First-principles data

HSE06 gives Sn4Ag3Ni5Zr4 (space group No. 215) (on the lattice of Zr4Ag3Pd5Sn4) an electronic DOS in a window of about ±0.4 eV centered on the Fermi energy of 0.287 states/eV per atom.
optB86b-vdW predicts that rock salt MoN has an electronic DOS in a window of about ±0.4 eV centered on the Fermi energy of 0.849 states/eV per atom.
r2SCAN predicts that FeNb4Ta3 (space group No. 123) (spins alternating (110) planes) has an electronic DOS in a window of about ±0.4 eV centered on the Fermi energy of 1.102 states/eV per atom and a maximum local spin moment of 1.736 μB.
r2SCAN predicts that ordered Hf0.25Zr0.75P (space group No. 164) (P-3m1 order with 5% unlike pairs) has an electronic DOS in a window of about ±0.4 eV centered on the Fermi energy of 0.297 states/eV per atom and an energy per atom referenced to the P3m1 atomic arrangement of 1.173 meV atom⁻¹.
SCAN+rVV10 gives MgIrAgIn (space group P-42m) an electronic DOS in a window of about ±0.4 eV centered on the Fermi energy of 0.331 states/eV per atom.
r²SCAN+rVV10 predicts that Cr4AlN3 (space group P63/mmc) has an electronic DOS in a window of about ±0.4 eV centered on the Fermi energy of 0.433 states/eV per atom, a near-EF spin polarization of 12.60 % and a maximum local spin moment of 2.838 μB.
LDA gives Ni2AgS4 (space group P2/m) (at 6 GPa) an electronic DOS in a window of about ±0.4 eV centered on the Fermi energy of 0.440 states/eV per atom.
r²SCAN+rVV10 predicts that AgKF3 (space group No. 221) has an electronic DOS in a window of about ±0.4 eV centered on the Fermi energy of 0.267 states/eV per atom.
r2SCAN predicts that GeSn11 (space group No. 157) (+3% shear strain between [0001] and [1-100]) has an electronic DOS in a window of about ±0.4 eV centered on the Fermi energy of 0.060 states/eV per atom, an energy difference ΔE with respect to the unstrained lattice of 2.049 meV atom⁻¹ and a shear component of the stress tensor of 0.638 GPa.
r2SCAN gives V5NbTa8 (space group No. 6) (-1% uniaxial strain along [100]) an electronic DOS in a window of about ±0.4 eV centered on the Fermi energy of 1.417 states/eV per atom, an energy difference ΔE with respect to the unstrained lattice of 0.580 meV atom⁻¹ and an axial stress under uniaxial loading (tensile positive) of -1.028 GPa.
rev-vdW-DF2 gives MnN2Se2 (space group No. 12) (spins 120° spiral) an electronic DOS in a window of about ±0.4 eV centered on the Fermi energy of 0.416 states/eV per atom and a maximum local spin moment of 2.712 μB.
r2SCAN predicts that Sc5GeSeS4 (space group No. 12) (+1.2% biaxial strain in the (010) plane) has an electronic DOS in a window of about ±0.4 eV centered on the Fermi energy of 0.227 states/eV per atom, an energy difference ΔE with respect to the unstrained lattice of 3.357 meV atom⁻¹ and a mean in-plane normal stress in the tension-positive convention of 2.130 GPa.
r2SCAN gives Zr8C4O (space group No. 115) (+0.5% biaxial strain in the (001) plane) an electronic DOS in a window of about ±0.4 eV centered on the Fermi energy of 0.483 states/eV per atom, an energy difference ΔE with respect to the unstrained lattice of 0.909 meV atom⁻¹ and a mean in-plane normal stress in the tension-positive convention of 1.873 GPa.
WC predicts that USb2 (space group No. 129) (+0.5% uniaxial strain along [100]) has an electronic DOS in a window of about ±0.4 eV centered on the Fermi energy of 2.161 states/eV per atom and a maximum local spin moment of 1.782 μB. Experimentally, unstrained USb2 (P4/nmm) has an ordered moment of 1.88 μB (for U).
OFR2 predicts that Pd4Nb4Si3Ge (space group No. 6) has an electronic DOS in a window of about ±0.4 eV centered on the Fermi energy of 0.569 states/eV per atom.
PBEsol gives Ta2Sc2BC2 (space group No. 1) an electronic DOS in a window of about ±0.4 eV centered on the Fermi energy of 0.416 states/eV per atom.